First-principles data

With rev-vdW-DF2, we obtain for CuPd (P3m1) an average volume per atom of 14 Å³/atom. When CuPd (Pm-3m) is measured, the volume is 13.34 Å³/atom (diffraction).
Calculations on Sr2Cu3Sn (R-3m) with PET-OMat-S (machine-learned potential) yield an average volume per atom of 22 Å³/atom.
Calculations on Fr3CsCuBr3 (Amm2) with DFT-r2SCAN yield an average volume per atom of 51 Å³/atom.
With DFT-PBEsol, we obtain for Ru5Pt (P-6m2) an average volume per atom of 14 Å³/atom.
Calculations on KLiZrF6 (P312) with r²SCAN+rVV10 yield an average volume per atom of 16 Å³/atom.
With rev-vdW-DF2, we obtain for AlB3N4 (Cm) an average volume per atom of 9 Å³/atom.
With DFT (LDA), we obtain for rocksalt CdS (Fm-3m) an average volume per atom of 19 Å³/atom. In the lab, CdS (F-43m) shows a volume of 24.81 Å³/atom (diffraction).
Calculations on ordered Pd5Zn0.5Hg0.5 (C2/m) with DFT-PBEsol yield an average volume per atom of 15 Å³/atom.
With DFT (LDA), we obtain for CaRuCoAs2 (I-4m2) an average volume per atom of 16 Å³/atom.
Calculations on WNbC2 (Amm2) with DFT-r2SCAN yield an average volume per atom of 11 Å³/atom.
With DFT-PBEsol, we obtain for SrMnGe (P4/nmm) an average volume per atom of 24 Å³/atom. Experiment gives it a volume of 24.24 Å³/atom (diffraction).
With r²SCAN+D4, we obtain for BaMgOPo (P63mc) (+2% biaxial strain in the (0001) plane) an average volume per atom of 29 Å³/atom.